Simulation summary

revPBE+D3 predicts that cubic yttrium(III) oxide (Ia-3, No. 206) has a longitudinal wave velocity v_l of 6.65 km/s, a transverse sound velocity of 3.49 km/s and a T_Debye of 472 K. When Y2O3 (Ia-3) is measured, the longitudinal speed of sound is 6.876 km/s (polycrystal, 99.99% dense, ultrasonic pulse-echo), the transverse speed of sound is 3.609 km/s (cubic, polycrystal, 298 K, resonance) and the Debye temperature is 465 K (cubic, single crystal).